We ran M05 on ScGaN2 [P-3m1] and found that its theoretical minimum direct band gap is 2.814 eV and its median optical excitation energy is 7.717 eV.
We ran revTPSS on AlTeS [P21/c] (on the lattice of InTeS) and found that its near-Fermi-level density of states (DOS, window half-width ≈ 0.4 eV) is 0.177 states/eV per atom.
We ran r2SCAN+D3(BJ) on monoclinic C5H4N2O2 [P2_1/m] (under uniaxial strain of -3% in the [010] direction) (remark: doubtful) and found that its CBM effective mass is 3.04 m0.
We ran revTPSS on monoclinic Ta3SnO8 [P2] (remark: doubtful: it includes the strain energy of another functional's geometry) and found that its ΔH_f is -2.36 eV atom⁻¹.
When rhombohedral ordered Cd0.4Zn0.6S0.6Se0.4 [R3m] (under uniaxial strain of +2.4% in the [0001] direction) is calculated with DFT (PBEsol), the strain energy is 3.634 meV atom⁻¹ and the uniaxial stress (+ tensile, − compressive) is 2.258 GPa.
We ran DFT (PBEsol) on rhombohedral CaSb2RuO6 [R3] (under uniaxial strain of -3% in the [0001] direction) and found that its mean transverse strain ε_trans is 0.319 %.
When tetragonal NbWMn2 [P4/mmm] (P4/mmm-ordered, unlike-pair fraction 33%) is calculated with DFT (PBEsol), the theoretical bandgap energy is 0.00 eV.
We ran HSE06+D3(BJ) on monoclinic C8H4Cl2N2 [C2/c] and found that its theoretical minimum direct band gap is 3.587 eV.
We ran SevenNet-l3i5 (machine-learned potential) on Yb2PdAuSb2 [P-4m2] and found that its ΔH_f is -0.88 eV atom⁻¹.
We ran DD-r2SCANH on cubic KCaHgSb [P-43m] and found that its theoretical minimum direct band gap is 1.509 eV.
When alpha-mercury(II) sulfide (under 2 GPa pressure) is calculated with DFT-LDA, the theoretical bandgap energy is 1.11 eV. Experimentally, HgS (P3221) at ambient pressure has a band gap of 2.0 eV.
When orthorhombic IrCu2Al4 [Cmmm] is calculated with AM05, the near-Fermi-level density of states (DOS, window half-width ≈ 0.2 eV) is 0.247 states/eV per atom.
We ran DFT-LDA on tetragonal Sr2Sc2O5 [P4/mmm] (ε = -3% along [100], all other strain components zero) and found that its hole eff. mass (directional harmonic avg.) is 1.143 m0.
When monoclinic ordered Hf0.5Zr0.5SnS4 [C2/m] ((001)-plane biaxial strain: -2.4%) is calculated with r2SCAN meta-GGA, the maximum first-shell Sn–neighbour separation r_max is 2.606 Å and the ε_zz (z normal to the (001) plane) is 1.043 %.
When rhombohedral SnSi8C [R3m] is calculated with vdW-DF3-opt2, the volume per atom is 19.5 Å^3/atom.
When triclinic ordered Hf0.5Ti0.5ZrO [P1] (under 6 GPa pressure) is calculated with PBEsol+DMFT, the maximum long-time d-shell magnetic moment in the paramagnetic phase is 0.085 μB, the maximum equal-time d-shell moment is 1.509 μB and the quasiparticle mass enhancement factor m*/m_b is 1.069.
When an ultrathin sheet of YI3 (yttrium triiodide) (with the lattice vectors of NpI3) is calculated with HISS, the E_vac − E_VBM is 6.70 eV.
When rhombohedral ordered In0.625Al0.375P0.5Sb0.5 [R3m] is calculated with BEEF-vdW, the ΔH_f is -0.17 eV atom⁻¹.
When trigonal TaTi2S2Se4 [P3m1] is calculated with DFT-LDA, the theoretical bandgap energy is 0.00 eV.
We ran DFT (PBEsol) on trigonal CoPt [P-3m1] (under biaxial strain of +1% in the (0001) plane, other dimensions fixed) and found that its magnetic moment per atom is 1.06 μ_B/atom. As measured, unstrained CoPt (tetragonal, P4/mmm) has a saturation moment per atom of 1.18 μB (low temperature).
When Hf6ZrTiP2 [P4/mmm] is calculated with r2SCAN meta-GGA, the volume per atom is 22.4 Å^3/atom.
We ran SCAN+rVV10 on monoclinic Ag2ZnSiSSe3 [Cm] (Cm-ordered, unlike-pair fraction 67%) and found that its theoretical bandgap energy is 0.83 eV.
We ran r2SCAN meta-GGA on monoclinic NiAg2CuSn4 [C2/m] and found that its near-Fermi-level density of states (DOS, window half-width ≈ 0.2 eV) is 0.337 states/eV per atom.
When In4SiO8 [C2/m] is calculated with mBJ, the CBM effective mass is 0.35 m0.
We ran DFT-LDA on trigonal BaZnS2O8 [P-3] and found that its theoretical bandgap energy is 5.16 eV.
We ran r2SCAN+D3(BJ) on monoclinic ZrPt2Se6 [C2/m] ((001)-plane biaxial strain: -1.2%) and found that its hole eff. mass (directional harmonic avg.) is 0.635 m0, its strain energy is 1.664 meV atom⁻¹ and its avg. in-plane stress (+ = tension) is -0.971 GPa.
When tetragonal KAgZn2F6 [P4/mmm] is calculated with PET-MAD-S 1.6 (machine-learned potential), the elastic tensor component C44 is 26.24 GPa, the Poisson's ratio (Voigt–Reuss–Hill average) is 0.335, the longitudinal wave speed c_L in a polycrystal is 5.148 km/s, the polycrystalline transverse sound velocity is 2.566 km/s and the Debye temperature derived from elastic moduli is 365.3 K.
When Cd6S4SeTe [Cm] is calculated with HSE06 hybrid DFT, the theoretical minimum direct band gap is 1.207 eV.
When trigonal ordered W0.5Mo0.5Se0.75Te1.25 [P3m1] ((0001)-plane biaxial strain: -3%) is calculated with rev-vdW-DF2, the theoretical bandgap energy is 0.48 eV.
When Na2PbSnO4 [P-6m2] is calculated with DFT-LDA (remark: doubtful: it includes the strain energy of another functional's geometry), the ΔH_f is -1.55 eV atom⁻¹.
When cubic KBaSb [F-43m] is calculated with r2SCAN meta-GGA (remark: doubtful), the CBM effective mass is 0.25 m0.
When tetragonal ErSnO [P4/nmm] is calculated with TASK, the magnetic moment per atom is 0.93 μ_B/atom.